DFT results

When PtIrSi2 (space group Pm) is calculated with PET-OMat-S (machine-learned potential), the volume is 14.9 Å³/atom.
We ran rev-vdW-DF2 on PbS2Zn (space group #156) and found that its density is 5.371 g/cm³, its mean distance to the nearest neighbour is 2.462 Å, its lattice constant a is 3.904 Å, its lattice constant c is 7.888 Å and its mean distance from the S site to its first shell of neighbours is 2.517 Å.
We ran MACE-MPA-0 (machine-learned potential) on CsGeI3 (space group #127) and found that its volume is 43.7 Å³/atom. Experimentally, CsGeI3 (R3m) has a volume of 42.79 Å³/atom (293 K, diffraction).
When CSiW2 (space group #166) is calculated with PET-OMat-S (machine-learned potential) (remark: without LO-TO splitting), the highest zone-center phonon frequency is 643 cm-1.
We ran PW91 on BrO2W (space group #123) and found that its density of states within about 0.2 eV of the Fermi level is 0.475 states/eV per atom and its mean Fermi velocity is 5.723 10⁵ m/s.
We ran SevenNet-l3i5+D3(BJ) (machine-learned potential) on CaHf2O6Sr (space group #44) and found that its lowest optical phonon at the zone centre (negative if imaginary) is 51.62 cm⁻¹.
When Se2Te3Zn5 (space group #160) is calculated with Stillinger-Weber (force field), the shear modulus (Hill average) is 30.22 GPa, the Young's modulus (Hill average) is 79.72 GPa, the elastic constant C11 is 123.4 GPa, the elastic constant C12 is 57.87 GPa, the elastic constant C13 is 47.07 GPa and the elastic constant C33 is 112.2 GPa.
When α-Fe is calculated with PBE, the density of states within about 0.2 eV of the Fermi level is 0.938 states/eV per atom, the mean Fermi velocity is 4.143 10⁵ m/s, the spin polarisation near the Fermi level is 46.67 % and the largest spin moment on one atom is 2.176 μB. When it is measured, the ordered moment is 2.18 μB (for Fe, spin moment, 3d plus 4s, neutron diffraction).
We ran PET-OMat-S (machine-learned potential) on HfSi4TaTi2 (space group #47) and found that its formation energy is -0.42 eV/atom.
We ran r2SCAN on ReNBr (space group P-6m2) and found that its density of states within about 0.2 eV of the Fermi level is 0.644 states/eV per atom.
We ran PBE+D3(BJ) on CGePbS (space group #156) (remark: doubtful) and found that its density of states within about 0.2 eV of the Fermi level is 0.085 states/eV per atom.
When Cu4SeTe3 (space group P4mm) is calculated with PBE+D3(BJ), the formation energy is -0.03 eV/atom.
We ran r2SCAN on CHf4N3 (space group #139) (at 8 GPa) and found that its change in volume is -2.679 %.
When HfSn2S3Se3 (space group Cm) is calculated with LDA (remark: doubtful: the gap is so narrow that the bands may be inverted), the hole mass (harmonic mean over directions) is 0.466 m_e.
When CdCu2O4Sn (space group #164) is calculated with r2SCAN, the net magnetic moment is 0.00 μB/atom.
We ran PBEsol on CoFe (space group #65) (at 2 GPa) and found that its lattice constant a is 2.769 Å, its lattice constant b is 3.967 Å, its lattice constant c is 3.928 Å, its density is 8.836 g/cm³, its mean distance to the nearest neighbour is 2.403 Å and its shortest distance from Fe to its first shell of neighbours is 2.403 Å. In experiments on CoFe (phase not stated) at ambient pressure, the density is 8.3 g/cm³ (Permendur, nominal 50% Co).
When 2H-BaCoO3 (+2% biaxial strain in the (0001) plane) is calculated with PBEsol, the density of states within about 0.2 eV of the Fermi level is 0.467 states/eV per atom, the spin polarisation near the Fermi level is -96.86 %, the largest spin moment on one atom is 0.795 μB, the energy relative to the unstrained cell is 6.408 meV/atom and the mean in-plane stress, positive in tension is 4.111 GPa. Experimentally, unstrained BaCoO3 (hexagonal, chains of face-sharing CoO6 octahedra, P63/mmc) has an ordered moment of 0.53 μB (for Co, neutron powder diffraction).
When BaO6PbZr2 (space group #123) is calculated with LDA (remark: doubtful), the mean electron effective mass is 0.91 m_e.
When Li4CaSe2I2 (space group P4/mmm) is calculated with MACE-MPA-0 (machine-learned potential) (remark: without LO-TO splitting), the highest zone-center phonon frequency is 425 cm-1.
We ran PBEsol on orthorhombic NiGe (space group Pnma) and found that its volume is 13.1 Å³/atom. Measurements on NiGe (Pnma) find a volume of 13.40 Å³/atom (diffraction).
We ran PBE on rock-salt PbSe (space group Fm-3m) and found that its computed smallest direct gap is 0.431 eV. When PbSe (Fm-3m) is measured, the smallest direct gap is 0.29 eV (rocksalt, 300 K, direct).
When CdO4SnZn2 (space group #6) is calculated with vdW-DF-C09 (remark: doubtful), the hole mass (harmonic mean over directions) is 2.734 m_e.
When tetragonal PbTiO3 (space group P4mm) (+2% biaxial strain in the (110) plane) is calculated with GW (G₀W₀@PBE) (remark: doubtful: the step to a band edge, which was taken from another method's bands, may not hold here), the computed band gap is 3.87 eV.
We ran PBE on KBBF (BBe2F2KO3) (space group #155) and found that its formation energy is -2.85 eV/atom.